C14H8O2 (space group P21/c) / r²SCAN+D3(BJ) (remark: doubtful: two programs disagree under rVV10) / cell length a 11.61 Å / b lattice parameter 5.651 Å / length of lattice vector c 7.580 Å / angle between the a and c axes of the conventional cell 109.0 deg
cristobalite-type germanium oxide (space group P41212) / HSE06 / cell length a 5.094 Å / length of lattice vector c 7.221 Å / D_calc 3.708 g/cc / average nearest-neighbor distance ⟨d_NN⟩ 1.736 Å; vs experimental value: a = 4.99, c = 7.06 Å (α-cristobalite type); GeO2 (amorphous): density = 3.65 g/cm³ (293 K)
MoW2Ta3 (space group Cmmm), (100)-plane biaxial strain: +1% / r²SCAN / cell length a 4.515 Å / b lattice parameter 13.80 Å / length of lattice vector c 6.509 Å / D_calc 16.48 g/cc / average nearest-neighbor distance ⟨d_NN⟩ 2.781 Å / shortest W–neighbor distance in the first coordination shell 2.781 Å
AuRhTa (space group I4mm), (001)-plane biaxial strain: -2.4% / r²SCAN / cell length a 3.286 Å / length of lattice vector c 8.878 Å / D_calc 16.66 g/cc / average nearest-neighbor distance ⟨d_NN⟩ 2.693 Å / shortest Ta–neighbor distance in the first coordination shell 2.632 Å / longest Ta bond length in the first coordination shell 3.286 Å
VMgBr6 (space group R-3), (0001)-plane biaxial strain: -3% / r²SCAN / cell length a 6.272 Å / length of lattice vector c 17.84 Å / D_calc 4.546 g/cc / average nearest-neighbor distance ⟨d_NN⟩ 2.503 Å / shortest Mg–neighbor distance in the first coordination shell 2.655 Å / longest Mg bond length in the first coordination shell 2.655 Å
NiZrGe (space group P4/nmm), P = 10 GPa / r²SCAN / cell length a 3.760 Å / length of lattice vector c 6.327 Å / D_calc 8.264 g/cc / average nearest-neighbor distance ⟨d_NN⟩ 2.511 Å / shortest Ge–neighbor distance in the first coordination shell 2.407 Å / longest Ge bond length in the first coordination shell 2.756 Å
PdLa2As2 (space group P63/mmc), P = 0.5 GPa / r²SCAN / cell length a 4.392 Å / length of lattice vector c 15.11 Å / D_calc 7.026 g/cc / average nearest-neighbor distance ⟨d_NN⟩ 2.874 Å / shortest Pd–neighbor distance in the first coordination shell 2.536 Å / longest Pd bond length in the first coordination shell 2.536 Å
Bi3S3O2 (space group I4/mmm), P = 1 GPa / HSE06+D3 / cell length a 3.905 Å / length of lattice vector c 42.23 Å / D_calc 7.790 g/cc / average nearest-neighbor distance ⟨d_NN⟩ 2.386 Å / shortest O–neighbor distance in the first coordination shell 2.322 Å / longest O bond length in the first coordination shell 2.322 Å; vs experimental value: Bi3S3O2 (I4/mmm) at ambient pressure: a = 3.967, c = 41.285 Å (diffraction)
Al4Ga4TeSe7 (space group P3m1), (0001)-plane biaxial strain: -1.5% / r²SCAN+D3(BJ) / cell length a 3.731 Å / length of lattice vector c 32.92 Å / D_calc 4.464 g/cc / average nearest-neighbor distance ⟨d_NN⟩ 2.449 Å / shortest Ga–neighbor distance in the first coordination shell 2.415 Å / longest Ga bond length in the first coordination shell 2.575 Å
O'3-sodium nickelate, (001)-plane biaxial strain: +1.5% / r²SCAN / cell length a 5.405 Å / b lattice parameter 2.871 Å / length of lattice vector c 5.511 Å / D_calc 4.744 g/cc / average nearest-neighbor distance ⟨d_NN⟩ 2.012 Å / shortest Na–neighbor distance in the first coordination shell 2.316 Å; vs experimental value: NaNiO2 (C2/m): a = 5.321, b = 2.844, c = 5.582 Å (powder diffraction, on the paper's own axes); unstrained NaNiO2 (monoclinic low-temperature form, C2/m): density = 4.72 g/cm³
VBaSSe2 (space group Amm2), nonmagnetic calculation / PBEsol / cell length a 5.609 Å / b lattice parameter 6.787 Å / length of lattice vector c 11.91 Å / D_calc 5.542 g/cc / average nearest-neighbor distance ⟨d_NN⟩ 2.606 Å
PtCdBa (space group P4/nmm), (001)-plane biaxial strain: -1.2% / r²SCAN / cell length a 4.471 Å / length of lattice vector c 8.146 Å / D_calc 9.072 g/cc / average nearest-neighbor distance ⟨d_NN⟩ 3.019 Å / shortest Pt–neighbor distance in the first coordination shell 2.871 Å / longest Pt bond length in the first coordination shell 2.871 Å